First-principles data

- Cd1 Cl6 In1 K1 (P312, trigonal): PET-MAD-S 1.6+D3(BJ) (machine-learned potential) shear modulus (Hill average) 8.25 GPa, Young's modulus (Hill average) 21.77 GPa, elastic constant C11 43.49 GPa, elastic constant C12 23.53 GPa, elastic constant C13 13.88 GPa, elastic constant C33 17.78 GPa
- N1 V2 Zr1 (Cmmm, orthorhombic): MGGAC density of states within about 0.2 eV of the Fermi level 0.918 states/eV per atom, mean Fermi velocity 2.158 10⁵ m/s
- SrLaZn2Si2 (P-3m1), +2.25% biaxial strain in the (0001) plane: r²SCAN strain normal to the (0001) plane -1.548 %
- rock-salt ZnO (Fm-3m), +1.5% uniaxial strain along [001]: HSE06 volume 10 Å³/atom [experiment: unstrained ZnO (P63mc): volume = 11.90 Å³/atom (293 K, diffraction)]
- MoMn2Al5 (I4/mmm): HSE06 (remark: doubtful) volume 15 Å³/atom
- Ag4 Co1 Cu5 (P3m1, trigonal): EAM (force field) bulk modulus 116 GPa
- Al2 Ba1 O6 Zr1 (R-3, rhombohedral): revTPSS formation energy -3.1 eV/atom
- Co3 Ir4 V1 (I4/mmm, tetragonal): BLYP density of states within about 0.2 eV of the Fermi level 1.133 states/eV per atom, spin polarisation near the Fermi level -4.18 %, largest spin moment on one atom 1.243 μB
- Ca1 Hf1 Na2 Te4 (P2/m, monoclinic): r²SCAN volume 31 Å³/atom
- Ba3 Ni1 (Cmmm, orthorhombic): r2SCAN+rVV10 formation energy 0.1 eV/atom
- Pb1 Th1 (P4/mmm, tetragonal): PBEsol formation energy -0.3 eV/atom
- Al1 Ga6 N1 Sb6 (Imm2, orthorhombic): HISS calculated band gap 0.0 eV
- GaAl3N2P2 (P3m1), +1.5% biaxial strain in the (11-20) plane, other dimensions held: r²SCAN energy relative to the unstrained cell 6.037 meV/atom, mean in-plane stress, positive in tension 4.230 GPa
- ordered Ge1.75Si0.25C (P3m1, trigonal): PET-MAD-S 1.6 (machine-learned potential) (remark: without LO-TO splitting) highest zone-center phonon 771 cm-1
- Al1 In1 Mg1 Te4 (I-4, tetragonal): PBEsol elastic Debye temperature 181.4 K
- C8H6Te2 (P2_1/c, monoclinic): r2SCAN+D3(BJ) (remark: doubtful) hole mass (harmonic mean over directions) 1.451 m_e
- CsKLaBiS4 (P2/m): mBEEF hole mass (harmonic mean over directions) 1.009 m_e
- Mg2PbZnTe4 (Pm), +1% uniaxial strain along [100]: HSE06 calculated band gap 1.2 eV
- Al2 As1 B1 N2 (P3m1, trigonal): SevenNet-0 (machine-learned potential) formation energy -0.8 eV/atom
- ordered HgSe0.5Te0.5 (I-42m, tetragonal): sX-LDA (remark: doubtful: it includes the strain energy of another functional's geometry) energy relative to the P-4m2 order with 33% unlike pairs -0.662 meV/atom
- YC (P-6m2): optB88-vdW formation energy 0.2 eV/atom
- Ca1 Ge2 Rh3 (P6/mmm, hexagonal), -3% uniaxial strain along [0001], other dimensions held: LDA calculated band gap 0.0 eV
- Nb1 Sb2 Si2 Zr1 (P4mm, tetragonal), on the lattice of ZrNbSi2As2: MS-PBEl density of states within about 0.2 eV of the Fermi level 0.226 states/eV per atom
- cubic Si3N4, +1.6% uniaxial strain along [110], other dimensions held: GFN1-xTB (tight binding) electron effective mass 1.02 m_e [experiment: Si3N4 (amorphous): electron mass = 0.5 m_e (film, approximate value)]